DFT results

WC predicts that neutral Va$_{\mathrm{V}}$ in a sheet of VCdI$_{4}$ (36-site supercell) has a workfunction of 5.21 eV. PBEsol predicts that the (010) surface of orthorhombic Mn$_{2}$Rh$_{3}$Si (Cmmm) (6.3 Å slab) has a workfunction of 4.80 eV. r2SCAN gives the (100) surface of tetragonal Ti$_{4}$N$_{3}$ (I4/mmm) (4.2 Å slab) a workfunction of 2.90 eV. LDA gives a two-dimensional (2D) nanosheet of monoclinic Hf$_{2}$TaSe$_{3}$Te$_{3}$ (Cm) (2L) a workfunction of 4.97 eV. PBEsol predicts that a (100) surface slab of Mg$_{2}$LaZn$_{2}$ (slab thickness of about 9 Å, indexed in the ordered cell, La atoms nearest the surface replaced with Ce) has a workfunction of 3.45 eV. r²SCAN+SOC gives the (101) surface of La5PtZn4 (P4/mmm) (14.5 Å film) a workfunction of 3.08 eV. TASK predicts that the (010) surface of monoclinic In$_{3}$Se$_{2}$S$_{2}$ (C2/m) (3.9 Å slab) has a workfunction of 5.56 eV. BEEF-vdW gives the (10$\bar{1}$0) surface of hexagonal MgSn$_{5}$ (P$\bar{6}$2m) (14.8 Å slab) a workfunction of 4.29 eV. rev-vdW-DF2 gives the (100) surface of tetragonal Hf$_{2}$IrSi$_{2}$ (P4/mbm) (12.4 Å slab) a workfunction of 4.13 eV. PBEsol gives a (100) surface slab of MnAu$_{3}$ (~8 Å thick, outermost Au replaced by Pd) a workfunction of 4.65 eV. MS0 predicts that a (10-10) film of MgPdGa (about 8 Å thick (on the ordered crystal's own axes), with Y for the outermost Ga) has a workfunction of 3.49 eV. HSE06+D3(BJ) predicts that a two-dimensional (2D) nanosheet of rhombohedral BaPbI (R$\bar{3}$m) (2L) (remark: doubtful) has a workfunction of 4.59 eV. PBEsol gives the (100) surface of orthorhombic VCoGe (Pnma) (8.9 Å slab) a workfunction of 4.02 eV. r²SCAN+rVV10 predicts that the (10$\bar{1}$0) surface of rhombohedral NiAuSn$_{6}$ (R$\bar{3}$) (9.2 Å slab) has a workfunction of 4.16 eV. vdW-DF-cx gives a (100) surface slab of Pt$_{2}$Pd$_{3}$Zn$_{2}$ (~13 Å thick, indexed on the ordered crystal's axes) a workfunction of 4.62 eV. PBEsol+SOC predicts that the (001) surface of tetragonal NdTiGe (P4/nmm) (7.8 Å slab) (remark: doubtful: the run may have ended in a false, metastable or unconverged electronic or spin state) has a workfunction of 2.56 eV. HISS gives the (110) surface of tetragonal Y$_{4}$ScAu$_{5}$ (P4/mmm) (7.4 Å slab) a workfunction of 3.41 eV. r2SCAN gives the (010) surface of orthorhombic Ti$_{2}$NbVO$_{8}$ (Imm2) (9.8 Å slab) a workfunction of 5.45 eV. HISS gives the (001) surface of orthorhombic ZrAg$_{4}$ (Immm) (14.5 Å slab) a workfunction of 3.36 eV. Experiment gives WTe2 (Pmn21) a work function of 4.9 eV ((001) face, laser ARPES). rVV10 predicts that a two-dimensional (2D) nanosheet of orthorhombic WTe$_{2}$ (Pmn2$_{1}$) (2L) has a workfunction of 4.64 eV. PBEsol predicts that the (11-20) surface of TaVB4 (P6/mmm) (4.6 Å film) has a workfunction of 5.34 eV. HSE06 predicts that the (110) surface of tetragonal Y$_{5}$PdCu$_{4}$ (P4/mmm) (9.7 Å slab) has a workfunction of 3.20 eV. r²SCAN+SOC predicts that the (110) surface of CaPb (P4/mmm) (5.0 Å film) has a workfunction of 2.62 eV. mBEEF gives the (100) surface of orthorhombic ZrAu$_{3}$ (Pmmn) (9.6 Å slab) a workfunction of 4.75 eV. PBEsol gives the (110) surface of tetragonal ZrPd$_{2}$In (P4/mmm) (4.8 Å slab) a workfunction of 4.17 eV. PBEsol gives a (110) film of SrCd2 (about 11 Å thick, with Zn for the outermost Cd) a workfunction of 3.10 eV. HISS gives the (11$\bar{2}$0) surface of trigonal Zr$_{2}$S (P$\bar{3}$m1) (7.0 Å slab) a workfunction of 3.24 eV. rVV10 predicts that a two-dimensional (2D) nanosheet of trigonal MnS$_{2}$ (P$\bar{3}$m1) (1 layer thick) has a workfunction of 5.86 eV. HSE06 gives the (0001) surface of IrCo2Al4 (R-3m) (12.9 Å film) a workfunction of 4.52 eV. PBEsol predicts that the (101) surface of tetragonal Ru$_{4}$FeIr$_{4}$ (I4/mmm) (10.2 Å slab) has a workfunction of 5.05 eV. r2SCAN gives the (101) surface of tetragonal FeBi$_{2}$ (I4/mcm) (6.5 Å slab) (remark: doubtful) a workfunction of 4.16 eV. PBEsol gives the (110) surface of cubic TiMnCoGe (F$\bar{4}$3m) (4.1 Å slab) a workfunction of 4.31 eV.